Calculated properties

trigonal K2PdF6 (P-3m1) | r2SCAN+rVV10 | cell volume per atom: 14.0 Å^3/atom [expt.: volume = 14.68 Å³/atom (diffraction)]
cubic Li2BaCaH6 (Fm-3m) | r2SCAN | density: 2.92 g/cm3 | decomposition energy (negative if stable): 43 meV atom⁻¹ | energy of cohesion: 2.69 eV atom⁻¹
high-k/metal gate stack of TiC, 2.75 nm HfO2 and 0.4 nm interfacial SiO2 with 1 Sc at the cap plane, 3 atom(s) missing from the O plane and 4 missing from the contact plane | Our DFT code (r2SCAN) | threshold voltage Vth: 1.13 V | log10(JG): -16.4 A/cm² | channel charge density: 5.23e-08 10¹²/cm² | effective work function (EWF): 5.33 eV
zb-BP layer (thickness d = 20 µm, doping N = 4 × 10¹⁵ cm⁻³) | VASP (PBE) | reverse breakdown voltage: 288 V | critical field Ec: 0.666 MV/cm | E-field for an electron avalanche coefficient of 10⁴ cm⁻¹: 0.759 MV/cm | electron drift velocity under breakdown conditions: 1.33 10⁷ cm/s